Calculated properties

Formula  Symmetry  Case  Theory  Remark  Result  observed
ordered Ba0.5Ca0.5TiO3  Amm2  neutral V_O (3-fold site), pure-element reservoirs, 30-atom supercell  SevenNet-0 (machine-learned potential)  -  formation energy E_f 4.72 eV  -
Ca3NAs  Pm-3m  -  PET-OMat-S+D3(BJ) (machine-learned potential)  -  atomic volume 20.8 Å³ per atom  Ca3NAs (Pnma): volume = 21.45 Å³/atom (diffraction)
ordered Hf0.5Ti0.5O2  Pmc2_1  (110) slab, t_film = 3.6 Å  LDA+U  -  E_vac − E_CBM 3.48 eV  -
ordered Rh2Sb0.5As0.5  R-3m  -  PBEsol  -  DOS within ~0.4 eV of EF 0.414 states/eV per atom  -
Au  Fm-3m  (111) surface, 9.4 Å film  SevenNet-l3i5 (machine-learned potential)  -  surface energy per unit area 0.73 J/m²  Au (fcc, Fm-3m): mean surface energy = 1.4 J/m²
ordered In0.5Ga0.5S  P-6m2  -  r²SCAN+D3(BJ)  doubtful: it includes the strain energy of another functional's geometry  E_f -0.77 eV per atom  -
tantalum titanium carbide (Ta2TiC3)  P-3m1  -  PBE  -  DOS within ~0.4 eV of EF 0.325 states/eV per atom  -
ordered Ta0.5Nb0.5C  R-3m  (11-20) slab, t_film = 6.3 Å  PET-MAD-S 1.6 (machine-learned potential)  -  surface energy per unit area 3.42 J/m²  -
ordered In0.5Ga0.5As0.5P0.5  P3m1  (11-20) slab, t_film = 4.1 Å  LDA  doubtful: it includes the strain energy of another functional's geometry  surface energy per unit area 0.59 J/m²  -
MnP-type PtSi  -  (100) slab, t_film = 8.4 Å  optB88-vdW  -  workfunction 5.15 eV  PtSi (Pnma): work function = 4.97 eV
K2Pb2Si2O7  P-3  (10-10) surface, 5.0 Å film  PBEsol  -  ionization energy 4.78 eV  -
gallium nitride (GaN)  -  (11-20) slab, t_film = 4.8 Å  PBEsol  -  E_vac − E_CBM 4.35 eV  GaN (P63mc): electron affinity = 4 eV
ordered Ba0.5Ca0.5Si2  C222_1  (110) slab, t_film = 6.5 Å  PBE  doubtful  DOS within ~0.2 eV of EF 0.383 states/eV per atom  -
Rh-Co compound RhCo  C2/m  -  MACE-MPA-0 (machine-learned potential)  without LO-TO splitting  highest-frequency Γ mode without LO–TO splitting 247 cm⁻¹  -
tin selenide (SnSe2)  -  two-dimensional structure  PBE  -  a-axis length 3.862 Å; vertical distance between the top and bottom atoms 3.188 Å  -
antifluorite K2PtCl6  Fm-3m  (111) surface, 17.3 Å film  PBE  -  E_vac − E_CBM 4.81 eV  -
Hf4C3N  R-3m  Cl_C (site 2 of 2), 1 out of 12  r2SCAN  doubtful  energy of substitution 2.10 eV  -
ordered WS1.5Te0.5  Pmc2_1  two-dimensional structure, 2-layer stack  r²SCAN+rVV10  doubtful  E_vac − E_CBM 3.35 eV  -
Al2B3N5  C2  neutral V_N (site 1 of 3), calculated in a cell of 30 atoms  PBEsol  -  mean radial displacement of the defect's first coordination shell (positive outward) 0.048 Å; max. displacement of host atoms 0.415 Å  -
ordered Bi2S1.5Te1.5  -  As_S (3-fold site) in a sheet, 1 out of 6  revPBE+D3(BJ)  doubtful: the moment doesn't fit the electron count, so bands are partly filled on this k-mesh  calculated maximum gap around the Fermi energy 0.676 eV; calculated HOMO-LUMO gap 0.000 eV  -
indium antimonide (InSb)  -  (110) slab, t_film = 9.4 Å  LDA  -  E_vac − E_CBM 4.16 eV  electron affinity = 4.59 eV (single crystal, (110) face, photoelectric threshold minus gap)
In2AlPAs2  P3m1  (11-20) surface, 8.4 Å film  PBEsol+D3  -  calculated bandgap energy 1.30 eV  -
Al2NP  R3m  (11-20) slab, t_film = 5.2 Å  PW91  -  surface energy per unit area 0.86 J/m²  -
ordered PtSe1.5Te0.5  P3m1  two-dimensional structure, 3-layer stack  PBE+D3(BJ)  -  average distance from each atom to its closest neighbor 2.567 Å; vertical distance between the top and bottom atoms 27.11 Å; average layer spacing d_avg 9.755 Å  -
SnSi5C6  P3m1  neutral H_i, pure-element reservoirs, 48-atom supercell  PBEsol  doubtful: it includes the strain energy of another functional's geometry  formation energy E_f 1.71 eV  -
calcite-type ScBO3  R-3c  Be_B, 1 out of 6  PBE  -  highest spin moment of any atom 0.130 Bohr magnetons  -
strontium tin sulfide (SrSnS3)  Pnma  In_Sn, 12.5% In substitution  PBEsol  doubtful  total magnetic moment per cell 0.154 Bohr magnetons; highest spin moment of any atom 0.029 Bohr magnetons  -
chalcopyrite MgSiAs2  I-42d  (110) slab, t_film = 8.4 Å  PBE  -  ionization energy 5.15 eV  -
1T-LiTiS2  -  As_S, 5.56% As substitution  optB88-vdW  -  DOS within ~0.4 eV of EF 0.445 states/eV per atom  -
ordered Ga0.6Al0.4P0.8As0.2  Cm  neutral Ga_P (site 3 of 4), calculated in a cell of 30 atoms  PBEsol  doubtful: the moment doesn't fit the electron count, so bands are partly filled on this k-mesh  calculated maximum gap around the Fermi energy 0.781 eV; calculated HOMO-LUMO gap 0.000 eV  -
GeSb2Te4  R3m  neutral V_Ge, pure-element reservoirs, 28-atom supercell  LDA  doubtful: it includes the strain energy of another functional's geometry  formation energy E_f 1.37 eV  -
Sn  P6_3/mmc  (0001) slab, slab thickness 15.3 Å, H-passivated  PBE  -  calculated bandgap energy 0.00 eV  bulk Sn (α (gray tin), Fd-3m): band gap = 0.0 eV (zero-gap)